Simulation summary

K2HfF6 (space group P-3m1) was studied in r²SCAN0, where its electronic permittivity equals 2.00, its lowest optical vibration at Γ equals -56 cm⁻¹ and its highest vibration at Γ, with the longitudinal shift equals 612 cm⁻¹.

Within r²SCANh, tetragonal ordered Mg$_{0.5}$Cd$_{0.5}$SiP$_{2}$ (space group I$\bar{4}$, no. 82) is found to have an electronic permittivity of 8.19, a lowest optical vibration at Γ of 94 cm⁻¹ and a highest vibration at Γ, with the longitudinal shift of 521 cm⁻¹.

Within HSE06, on the structure from r²SCAN, SrGd2O4 (space group Pnma) is found to have an electronic permittivity of 3.86.

Within r²SCANh, monoclinic ThLi$_{2}$Te$_{3}$ (space group C2/m, no. 12) is found to have an electronic permittivity of 6.96, a lowest optical vibration at Γ of 45 cm⁻¹ and a highest vibration at Γ, with the longitudinal shift of 262 cm⁻¹.

ilmenite BiNaO$_{3}$ was studied in r²SCANh, where its electronic permittivity equals 3.76, its lowest optical vibration at Γ equals 101 cm⁻¹ and its highest vibration at Γ, with the longitudinal shift equals 606 cm⁻¹.

WBaO$_{4}$-II was studied in r²SCANh, where its electronic permittivity equals 3.83, its lowest optical vibration at Γ equals 32 cm⁻¹ and its highest vibration at Γ, with the longitudinal shift equals 943 cm⁻¹.

Within r²SCANh, Mg3MoN4 (space group Pmn21) is found to have an electronic permittivity of 4.70, a lowest optical vibration at Γ of 152 cm⁻¹ and a highest vibration at Γ, with the longitudinal shift of 901 cm⁻¹.

triclinic VMgO$_{3}$ (space group P$\bar{1}$, no. 2) was studied in HSE06, on the structure from r²SCAN+U, where its electronic permittivity equals 4.42.

Co2FeO4 (space group Imma) was studied in HSE06, on the structure from r²SCAN+U, where its electronic permittivity equals 5.47.

Within r2SCAN, Er3GaS6 (space group Cmc21) is found to have an electronic permittivity of 6.02, a lowest optical vibration at Γ of 69 cm⁻¹, a highest vibration at Γ, with the longitudinal shift of 387 cm⁻¹ and a mean frequency of the polar vibrations of 171 cm⁻¹.

Within r²SCANh, wurtzite AlN (space group P63mc) is found to have an electronic permittivity of 4.09, a lowest optical vibration at Γ of 253 cm⁻¹ and a highest vibration at Γ, with the longitudinal shift of 937 cm⁻¹. Measurements on it find an electronic permittivity of 4.6.

Within r²SCANh, In2MoO6 (space group P321) is found to have an electronic permittivity of 5.18, a lowest optical vibration at Γ of 51 cm⁻¹ and a highest vibration at Γ, with the longitudinal shift of 821 cm⁻¹.

Ba3Zr2O7 (space group I4/mmm) was studied in r²SCAN0, where its electronic permittivity equals 3.86, its lowest optical vibration at Γ equals 70 cm⁻¹ and its highest vibration at Γ, with the longitudinal shift equals 701 cm⁻¹.

Within r2SCAN, trigonal GaBiTeO$_{6}$ (space group P312, no. 149) is found to have an electronic permittivity of 4.66, a lowest optical vibration at Γ of 102 cm⁻¹, a highest vibration at Γ, with the longitudinal shift of 724 cm⁻¹, a lowest polar vibration of 102 cm⁻¹ and a static birefringence of 0.758.

Within r2SCAN, monoclinic Ga$_{3}$SiCN$_{3}$ (space group Pm, no. 6) is found to have an electronic permittivity of 5.60.

orthorhombic SiTe (space group Cmc2$_{1}$, no. 36) was studied in r2SCAN, where its electronic permittivity equals 10.67.

Within HSE06, on the structure from r²SCAN+U, monoclinic FeMgGe$_{2}$O$_{6}$ (space group C2/c, no. 15) is found to have an electronic permittivity of 3.31.

Within PBEsol+U, VO$_{2}$(M1) is found to have an electronic permittivity of 11.05, a lowest optical vibration at Γ of -85 cm⁻¹ and a highest vibration at Γ, with the longitudinal shift of 801 cm⁻¹. When VO2 (P21/c) is measured, the electronic permittivity is 12 (295 K, infrared micro-transmission).

orthorhombic Ga$_{2}$PbO$_{5}$ (space group Cmcm, no. 63) was studied in r²SCANh, where its electronic permittivity equals 4.27, its lowest optical vibration at Γ equals 60 cm⁻¹ and its highest vibration at Γ, with the longitudinal shift equals 781 cm⁻¹.

alpha-SrSiO$_{3}$ (space group C2/c, no. 15) was studied in r2SCAN, where its electronic permittivity equals 2.64, its lowest optical vibration equals 89 cm⁻¹ and its highest vibration at Γ, with the longitudinal shift equals 1148 cm⁻¹.

monoclinic Sr$_{3}$Ge$_{2}$P$_{4}$ (space group P2$_{1}$/c, no. 14) was studied in r2SCAN, where its electronic permittivity equals 8.74.

monoclinic Mn$_{2}$HgCuO$_{6}$ (space group C2/m, no. 12) was studied in HSE06, on the structure from r²SCAN+U, where its electronic permittivity equals 4.87.

cubic Ga$_{5}$Sc$_{3}$O$_{12}$ (space group Ia$\bar{3}$d, no. 230) was studied in r²SCANh, where its electronic permittivity equals 3.97, its lowest optical vibration at Γ equals 88 cm⁻¹ and its highest vibration at Γ, with the longitudinal shift equals 811 cm⁻¹.

Within r²SCANh, tetragonal AgBSe$_{2}$ (space group I$\bar{4}$2d, no. 122) is found to have an electronic permittivity of 7.55, a lowest optical vibration at Γ of 30 cm⁻¹ and a highest vibration at Γ, with the longitudinal shift of 611 cm⁻¹.

Within r2SCAN, monoclinic ordered CuGaSe$_{1.5}$S$_{0.5}$ (space group C2, no. 5) is found to have an electronic permittivity of 8.91, a lowest optical vibration at Γ of 67 cm⁻¹, a highest vibration at Γ, with the longitudinal shift of 349 cm⁻¹ and a mean frequency of the polar vibrations of 230 cm⁻¹.

Within r²SCANh, triclinic ordered Hf$_{0.875}$Ti$_{0.125}$O$_{2}$ (space group P1, no. 1) is found to have an electronic permittivity of 4.69, a lowest optical vibration at Γ of 98 cm⁻¹ and a highest vibration at Γ, with the longitudinal shift of 814 cm⁻¹.

monoclinic Bi$_{3}$AgO$_{6}$ (space group P2/m, no. 10) was studied in HSEsol, where its electronic permittivity equals 6.40, its lowest optical vibration at Γ equals 24 cm⁻¹ and its highest vibration at Γ, with the longitudinal shift equals 635 cm⁻¹.

Within HSE06, trigonal BaBAsO$_{5}$ (space group P3$_{1}$21, no. 152) is found to have an electronic permittivity of 2.83, a lowest optical vibration at Γ of 64 cm⁻¹ and a highest vibration at Γ, with the longitudinal shift of 1134 cm⁻¹.

Within r²SCANh, 1:2 ordered perovskite Nb$_{2}$CaBa$_{3}$O$_{9}$ is found to have an electronic permittivity of 4.21, a lowest optical vibration at Γ of 71 cm⁻¹ and a highest vibration at Γ, with the longitudinal shift of 835 cm⁻¹.

double perovskite Sc$_{2}$MnNiO$_{6}$ was studied in HSE06, on the structure from r²SCAN, where its electronic permittivity equals 5.35.

chalcopyrite SnZnAs$_{2}$ was studied in r2SCAN, where its electronic permittivity equals 13.98, its lowest optical vibration at Γ equals 66 cm⁻¹, its highest vibration at Γ, with the longitudinal shift equals 248 cm⁻¹ and its mean frequency of the polar vibrations equals 229 cm⁻¹. Measurements on it find an electronic permittivity of 13 (in the basal plane).

Within HSE06, ErAgW2O8 (space group C2/m) is found to have an electronic permittivity of 4.15, a lowest optical vibration at Γ of 28 cm⁻¹ and a highest vibration at Γ, with the longitudinal shift of 985 cm⁻¹.